Simulation summary

- GaCl2 (gallium(II) chloride) (space group No. 52), (001) slab, slab thickness = 4.7 Å: WC electron affinity 2.50 eV
- Ga6PAs5 (space group No. 156), Si atom occupying an As lattice site (site 1 of 5), doped with 20% silicon: r²SCAN theoretical gap between filled and empty levels 0.000 eV
- ScAlN2 (space group No. 115): GGA-PBE highest zone-centre vibration of the computed cell 650.3 cm⁻¹
- Ti2AlSi3 (space group Amm2), (010) surface, 3.6 Å film: GGA-PBE (remark: doubtful: it includes the strain energy of another functional's geometry) surface energy 2.01 J/m2
- Na2Au (space group No. 140), (101) slab, slab thickness = 4.3 Å: DFT-LDA mean distance to the nearest neighbour 2.811 Å, distance between the film's outermost nuclei 3.116 Å, shortest distance between two atoms 2.689 Å
- TiTaAgAl3 (space group Amm2), (010) surface, 6.0 Å film: GGA-PBE surface energy 1.70 J/m2
- CrB4 (chromium tetraboride) (space group No. 71): RPBE density of states within about 0.4 eV of the Fermi level 0.132 states/eV per atom
- CdZnO2 (space group No. 156): GGA-PBE volume 14.6 Å³/atom
- ScIn2GaAl2N6 (space group No. 8): PET-OMat-S (machine-learned potential) volume 13.2 Å³/atom
- BaCd2Sb2 (space group No. 164), neutral Cd monovacancy, 30-atom supercell, referenced to the pure elements: GGA-PBEsol (remark: doubtful: it includes the strain energy of another functional's geometry) defect formation energy 1.84 eV
- Hf2S3O (space group No. 4): HSE06@PBE theoretical smallest direct gap 2.586 eV
- AlBNAs (space group No. 160), (11-20) slab, slab thickness = 8.1 Å: DFT-LDA (remark: doubtful: it includes the strain energy of another functional's geometry) surface energy 1.45 J/m2
- Sn2GeN4 (space group No. 11): r²SCAN volume 15.2 Å³/atom
- Co2NiSi6 (space group No. 139), (100) slab, slab thickness = 5.7 Å: PET-OMat-S (machine-learned potential) surface energy 1.58 J/m2
- ZrSnS2Se2 (space group No. 6), isolated sheet, 1 monolayer: DFT-LDA (remark: doubtful) work function 6.09 eV
- Hf3Zr (space group No. 187): GGA-PBE bulk modulus 106 GPa
- WMo2 (space group No. 69), (001) slab, slab thickness = 20.0 Å: GGA-PBEsol surface energy 3.19 J/m2
- Hf2Zr2Si4Se3S (space group No. 107): PET-OMAD-S (machine-learned potential) volume 17.4 Å³/atom
- WMoSe3Te (space group No. 31), isolated sheet, 2-layer stack: PBE+D3(BJ) cleavage energy 0.61 J/m2
- rutile TiO2 (space group P42/mnm), (001) surface, 14.6 Å film: HSE theoretical band gap 3.81 eV; vs measured: bulk TiO2 (rutile, P42/mnm): band gap = 3.03 eV
- GaAlO3 (space group No. 161), Pb atom occupying a Ga lattice site, substituted fraction x = 1/8: GGA-PBE lattice constant a 5.005 Å, lattice constant c 13.40 Å, mean distance from the doped site to its 6 nearest neighbours 2.301 Å, change in volume per atom 3.207 %
- rock-salt hafnium mononitride, (001) slab, slab thickness = 6.7 Å: GGA-PBEsol (remark: doubtful: the k-mesh, or the interpolation on it, may be too coarse) work function 2.26 eV; vs measured: HfN (Fm-3m): work function = 3.7 eV
- SnGe3O8 (space group No. 65), neutral Ge monovacancy (site 1 of 2), 24-atom supercell, referenced to the pure elements: MACE-MPA-0 (machine-learned potential) defect formation energy 10.29 eV
- epsilon-dititanium nitride (space group No. 136), (001) slab, slab thickness = 9.1 Å: WC theoretical band gap 0.00 eV